* NaK5P2 (space group #59): G0W0@r²SCAN lowest direct r2SCAN+G0W0 bandgap 1.19 eV, energy difference between the lowest direct and fundamental quasiparticle gaps (G₀W₀, r²SCAN starting point) 0.03 eV
* GaLiK2As2 (space group #72): rev-vdW-DF2 volume 25.0 Å³ per atom [experimental value: GaLiK2As2 (Cmce): volume 24.63 Å³/atom (diffraction)]
* FeCo2NiB4 (space group Pmm2): r2SCAN heat of formation -0.26 eV atom⁻¹
* U2Mg2N5 (space group #65): PBE calculated VBM–CBM gap 0.00 eV
* Y2S3 (yttrium sesquisulfide) (space group #70): HSE06 calculated VBM–CBM gap 2.72 eV [experimental value: Y2S3 (monoclinic, P21/m): band gap 2.58 eV]
* SnMn3N antiperovskite: r2SCAN magnetization allowing for noncollinear spins 0.00 T, energy gain of the most stable spin configuration, collinear or otherwise, over ferromagnetic alignment 210 meV per magnetic atom
* Hg3AuY4 (space group #123): r2SCAN ρ_calc 9.66 g cm⁻³, energy above the lowest-energy combination of other phases 12 meV per atom, cohesive energy 3.33 eV atom⁻¹, density of states at the Fermi level 0.63 per eV per atom
* AuMg3 (space group #194): PBEsol heat of formation -0.40 eV atom⁻¹
* La2O2Cl (space group #164): r²SCAN+rVV10 net spin moment 0.20 μB/atom
* AgGdLaSbTe2 (space group #63): r2SCAN largest atomic magnetic moment 7.03 μB, μ_0M 0.00 T, min(E_non-FM) − E_FM -1 meV per magnetic atom
* TiLi3RbS4 (space group #160): r²SCANh calculated E_g^dir 4.06 eV, ρ_calc 2.05 g cm⁻³, energy above the lowest-energy combination of other phases 21 meV per atom
* Mo2TlRbO8 (space group #147): r2SCAN volume 18.7 Å³ per atom
* PbSiO3 (lead(II) metasilicate) (space group #62): PBE net spin moment 0.00 μB/atom
* Sr3Cd2As4 (space group C2/m): r²SCAN+rVV10 volume 26.4 Å³ per atom
* SnBaTl4Te4 (space group #166): r²SCAN+rVV10 ρ_calc 7.36 g cm⁻³, energy above the lowest-energy combination of other phases 28 meV per atom, cohesive energy 3.17 eV atom⁻¹
* GaRu3Pa2 (space group #166): r2SCAN net spin moment 0.00 μB/atom
* Ag2BaSiSe4 (space group I222): HSE06 calculated E_g^dir 1.86 eV, ρ_calc 5.45 g cm⁻³, energy above the lowest-energy combination of other phases -36 meV per atom [experimental value: Ag2BaSiSe4 (tetragonal, I-42m): density 5.631 g/cm³ (calculated from X-ray cell)]
* NaOsO3 (space group R-3): r²SCAN+rVV10 volume 12.3 Å³ per atom
* Cr3B2O6 (space group #12): r²SCAN+U calculated VBM–CBM gap 2.57 eV
* Tl5Se2Cl (space group I4/mcm): r²SCAN+rVV10 volume 29.1 Å³ per atom
* AuKSb (space group #63): PBEsol volume 31.3 Å³ per atom
* VMoO3 (space group R3c): r²SCAN+U+rVV10 volume 11.0 Å³ per atom
* BaGeF6 (barium fluorogermanate) (space group #166): r2SCAN ρ_calc 4.86 g cm⁻³, energy above the lowest-energy combination of other phases -123 meV per atom, cohesive energy 4.77 eV atom⁻¹ [experimental value: density 4.56 g/cm³]
* Th2O(PO4)2 (dithorium oxide phosphate) (space group #64): r²SCAN+rVV10 calculated VBM–CBM gap 5.64 eV
* Sb2S3 (antimony(III) sulfide) (space group #12): r²SCAN+rVV10 heat of formation -0.25 eV atom⁻¹ [experimental value: Sb2S3 (orange): formation enthalpy -147.3 kJ/mol]
* NaGaH4 (sodium tetrahydrogallate) (space group #63): PBE volume 13.6 Å³ per atom [experimental value: volume 13.32 Å³/atom (diffraction)]
* La3K3Te2S4 (space group #164): r²SCAN+rVV10 heat of formation -2.02 eV atom⁻¹
* MnCdO3 (space group #62): PBE calculated VBM–CBM gap 0.61 eV
* hexagonal cesium manganese trifluoride: r2SCAN largest atomic magnetic moment 4.26 μB, μ_0M 0.00 T, min(E_non-FM) − E_FM -29 meV per magnetic atom [experimental value: CsMnF3 (Pm-3m): ordered moment 4.77 μB (for Mn, 10 K, neutron powder diffraction)]
* PdTl2F4 (space group #139): r2SCAN largest atomic magnetic moment 1.26 μB, μ_0M 0.00 T, min(E_non-FM) − E_FM -271 meV per magnetic atom
* Rh3Hf5 (space group #193): r2SCAN ρ_calc 13.34 g cm⁻³, energy above the lowest-energy combination of other phases 40 meV per atom, cohesive energy 6.69 eV atom⁻¹, density of states at the Fermi level 0.88 per eV per atom
* Li2BeSiO4 (lithium beryllium silicate) (space group #82): r2SCAN volume 8.8 Å³ per atom [experimental value: Li2BeSiO4 (Pc): volume 8.88 Å³/atom (diffraction)]